{"compound": "GaIBr", "space_group": "#12", "method": "HSE06+D3(BJ)", "formation energy [eV/atom]": -0.91}
{"compound": "GaGeAs", "space_group": "R-3m", "method": "DFT (PBEsol)", "remark": "without LO-TO splitting", "highest zone-center phonon frequency [cm-1]": 288}
{"compound": "Na₂InPS₄", "space_group": "#121", "method": "PET-OMat-S (machine-learned potential)", "formation energy [eV/atom]": -0.68}
{"compound": "Ni2Cu2Al", "space_group": "I4/mmm", "system": "-1% biaxial strain in the (001) plane", "method": "EAM (force field)", "energy relative to the unstrained cell [meV/atom]": 0.307, "mean in-plane stress, positive in tension [GPa]": -0.357}
{"compound": "Pb₄Se₂STe", "space_group": "#65", "method": "optB88-vdW", "remark": "doubtful", "hole mass (harmonic mean over directions) [m_e]": 0.127}
{"compound": "K2Na3H5", "space_group": "C2/m", "method": "HSE06 hybrid DFT", "mean electron effective mass [m_e]": 0.55}
{"compound": "Ca₂ZrTiN₄", "space_group": "#99", "method": "DFT (PBEsol)", "theoretical smallest direct gap [eV]": 0.958}
{"compound": "ZnGe4O9", "space_group": "C2", "method": "r2SCAN meta-GGA", "mean distance from the Zn site to its 7 nearest neighbours [Å]": 2.336}
{"compound": "Ba₄Tl₃InBi₂As₂", "space_group": "#8", "method": "SOGGA", "hole mass (harmonic mean over directions) [m_e]": 0.491}
{"compound": "In₄As₂PSb", "space_group": "#82", "system": "+1% (001) biaxial strain", "method": "GFN1-xTB (tight binding)", "remark": "without LO-TO splitting", "highest zone-center phonon frequency [cm-1]": 315}
{"compound": "ZnCdSn2P3As", "space_group": "P1", "system": "+1% biaxial strain in the (001) plane", "method": "HSE06 hybrid DFT", "theoretical smallest direct gap [eV]": 1.064, "energy relative to the unstrained cell [meV/atom]": 1.429, "mean in-plane stress, positive in tension [GPa]": 0.914}
{"compound": "Ag₂Ga₂S₃Te", "space_group": "#5", "system": "+0.75% (010) biaxial strain", "method": "HSE06 hybrid DFT", "theoretical band gap [eV]": 1.89}
{"compound": "In₄AlSb₃P₂", "space_group": "#8", "system": "+1% (001) biaxial strain", "method": "PET-OMAD-S (machine-learned potential)", "remark": "without LO-TO splitting", "highest zone-center phonon frequency [cm-1]": 394}
{"compound": "K₂HgSnSe₄", "space_group": "#121", "system": "-3% (001) biaxial strain", "method": "r2SCANh", "theoretical band gap [eV]": 2.41, "lab value": "unstrained K2HgSnSe4 (tetragonal): band gap 2.01 eV"}
{"compound": "Ru2Rh4In5Ga", "space_group": "I4mm", "system": "+1% uniaxial strain along [110]", "method": "r2SCAN+rVV10", "theoretical band gap [eV]": 0.00}
{"compound": "NaKAuAs", "space_group": "#40", "method": "HSEsol+SOC", "mean electron effective mass [m_e]": 0.30}
{"compound": "YMg₂SbO₆", "space_group": "#146", "method": "r2SCAN+D3(BJ)", "static dielectric constant": 11.3}
{"compound": "SnGe₄", "space_group": "#74", "system": "+1.2% (100) biaxial strain", "method": "r2SCAN meta-GGA", "volume [Å³/atom]": 25.6}
{"compound": "HfNiGa", "space_group": "#107", "method": "HSE06 hybrid DFT", "elastic Debye temperature [K]": 309.9}
{"compound": "Cd3Zn4Te7", "space_group": "R3m", "method": "SevenNet-l3i5 (machine-learned potential)", "shear modulus (Hill average) [GPa]": 15.52, "Young's modulus (Hill average) [GPa]": 41.05, "elastic constant C11 [GPa]": 62.95, "elastic constant C12 [GPa]": 27.73, "elastic constant C13 [GPa]": 23.53, "elastic constant C33 [GPa]": 71.97}
{"compound": "ScAgCd₂", "space_group": "#225", "system": "+0.8% (111) biaxial strain", "method": "HSEsol", "lowest optical phonon at the zone centre (negative if imaginary) [cm⁻¹]": 104.3}
{"compound": "TaIr", "space_group": "#63", "method": "MACE-MPA-0 (machine-learned potential)", "volume [Å³/atom]": 16.3, "lab value": "TaIr (Pmma): volume 15.47 Å³/atom (diffraction)"}
{"compound": "MgZr2C", "space_group": "R-3m", "system": "on the lattice of MgTi2C", "method": "HSE06 hybrid DFT", "theoretical band gap [eV]": 0.00}
{"compound": "Ir₂CuAl", "space_group": "#99", "method": "r2SCAN meta-GGA", "density [g/cm³]": 14.91, "mean distance to the nearest neighbour [Å]": 2.514, "lattice constant a [Å]": 2.895, "lattice constant c [Å]": 6.314, "mean distance from the Ir site to its 13 nearest neighbours [Å]": 2.754}